Computed values

## Ca4La2AlInO2 (I4/mmm)
DFT (PBEsol) results
S-wave velocity of the polycrystalline material: 3.122 km s⁻¹
θD from elastic constants: 360.4 K

## ordered Ba0.25Sr0.75S0.25Se0.75 (Pmmm, no. 47)
PET-MAD-S 1.6 (machine-learned potential) results
S-wave velocity of the polycrystalline material: 2.587 km s⁻¹
θD from elastic constants: 270.3 K

## MgSiO3 (C2/m)
DFT (PBEsol) results
S-wave velocity of the polycrystalline material: 5.029 km s⁻¹
θD from elastic constants: 769.6 K
observed: MgSiO3 (Pbca): Debye temperature 732 K (single crystal, from elastic constants, mean sound speed from measured single-crystal elastic constants); MgSiO3 (perovskite, Pnma): transverse speed of sound 6.69 km/s (298 K, isotropic average)

## SnPbSi4C2Ge4 (Cm)
SevenNet-0 (machine-learned potential) results
S-wave velocity of the polycrystalline material: 2.116 km s⁻¹
θD from elastic constants: 258.2 K

## HfSi2O6 (Cm, no. 8)
DFT (PBEsol) results
S-wave velocity of the polycrystalline material: 3.749 km s⁻¹
θD from elastic constants: 583.6 K

## ordered Ag2ZnSiSe3.5S0.5 (P1, no. 1)
r2SCAN meta-GGA results
S-wave velocity of the polycrystalline material: 1.841 km s⁻¹
θD from elastic constants: 214.7 K

## ordered GaP0.25As0.25Sb0.5 (Pmm2, no. 25)
DFT-LDA results
S-wave velocity of the polycrystalline material: 2.736 km s⁻¹
θD from elastic constants: 312.5 K

## ordered AlAs0.2Sb0.8 (R3m, no. 160)
DFT (PBEsol) results
S-wave velocity of the polycrystalline material: 2.702 km s⁻¹
θD from elastic constants: 295.2 K

## Be2Zn3CdSe2S2Te2 (P1)
HSE06 hybrid DFT results
S-wave velocity of the polycrystalline material: 2.497 km s⁻¹
θD from elastic constants: 293.7 K

## TaCa2NaO5 (Immm, no. 71)
DFT (PBEsol) results
S-wave velocity of the polycrystalline material: 3.174 km s⁻¹
θD from elastic constants: 440.0 K

## ThCaRbCsSe4 (P2/m, no. 10)
PET-MAD-S 1.6+D3(BJ) (machine-learned potential) results
S-wave velocity of the polycrystalline material: 2.265 km s⁻¹
θD from elastic constants: 232.6 K

## Sn3Sc2LuO6 (C2/m, no. 12)
SevenNet-l3i5 (machine-learned potential) results
S-wave velocity of the polycrystalline material: 2.861 km s⁻¹
θD from elastic constants: 380.7 K

## InAu (C2/m, no. 12)
DFT (PBEsol) results
S-wave velocity of the polycrystalline material: 0.919 km s⁻¹
θD from elastic constants: 111.1 K

## ZnHgS2 (Pmn21)
Stillinger-Weber (force field) results
S-wave velocity of the polycrystalline material: 2.068 km s⁻¹
θD from elastic constants: 238.5 K

## Cu2BeGeSe3S (Cm, no. 8)
PET-OMAD-S (machine-learned potential) results
S-wave velocity of the polycrystalline material: 2.559 km s⁻¹
θD from elastic constants: 318.4 K

## ordered Ga0.8In0.2N (Immm, no. 71)
DFT (PBEsol) results
S-wave velocity of the polycrystalline material: 4.132 km s⁻¹
θD from elastic constants: 632.3 K

## Be2Si2As3P (C2)
PET-OMat-S (machine-learned potential) results
S-wave velocity of the polycrystalline material: 3.989 km s⁻¹
θD from elastic constants: 494.3 K

## ZnCd3Mg2Se6 (C222, no. 21)
DFT (PBEsol) results
S-wave velocity of the polycrystalline material: 1.857 km s⁻¹
θD from elastic constants: 208.9 K

## Hg3NBr3 (Pm, no. 6)
SOGGA results
S-wave velocity of the polycrystalline material: 0.851 km s⁻¹
θD from elastic constants: 96.71 K

## Co2Al3 (I4/mmm)
HSE06 hybrid DFT results
S-wave velocity of the polycrystalline material: 4.052 km s⁻¹
θD from elastic constants: 580.9 K

## ordered TiGe0.5Si0.5 (Amm2, no. 38)
DFT (PBEsol) results
S-wave velocity of the polycrystalline material: 3.110 km s⁻¹
θD from elastic constants: 404.2 K

## BiSb5O8S (P1, no. 1)
DFT (PBEsol) results
S-wave velocity of the polycrystalline material: 1.886 km s⁻¹
θD from elastic constants: 239.1 K

## ordered Ga0.8Al0.2Sb (I-4, no. 82)
HISS results
S-wave velocity of the polycrystalline material: 2.687 km s⁻¹
θD from elastic constants: 290.3 K

## Pt3Se2S6 (P1, no. 1)
DFT (PBEsol) results
S-wave velocity of the polycrystalline material: 2.209 km s⁻¹
θD from elastic constants: 280.5 K

## Al4P3As (Pmm2)
DFT (PBEsol) results
S-wave velocity of the polycrystalline material: 4.025 km s⁻¹
θD from elastic constants: 483.5 K

## BaSr5O6 (P-62m)
rigid-ion Morse (force field) results
S-wave velocity of the polycrystalline material: 2.594 km s⁻¹
θD from elastic constants: 329.9 K

## Al5GaAs6 (C222, no. 21)
r2SCAN meta-GGA results
S-wave velocity of the polycrystalline material: 3.389 km s⁻¹
θD from elastic constants: 394.7 K

## Al6GaP7 (I-4m2, no. 119)
DFT (PBEsol) results
S-wave velocity of the polycrystalline material: 4.232 km s⁻¹
θD from elastic constants: 513.0 K

## Pt7PdZr (Fmm2, no. 42)
PET-OMat-S (machine-learned potential) results
S-wave velocity of the polycrystalline material: 2.026 km s⁻¹
θD from elastic constants: 269.2 K

## Ir3CoNb4 (I4/mmm, no. 139)
MACE-MPA-0 (machine-learned potential) results
S-wave velocity of the polycrystalline material: 2.502 km s⁻¹
θD from elastic constants: 333.7 K

## PtCa2O4 (Imma, no. 74)
DFT (PBEsol) results
S-wave velocity of the polycrystalline material: 2.161 km s⁻¹
θD from elastic constants: 302.7 K

## BaSrZn4O6 (C2/m)
DFT (PBEsol) results
S-wave velocity of the polycrystalline material: 2.956 km s⁻¹
θD from elastic constants: 422.2 K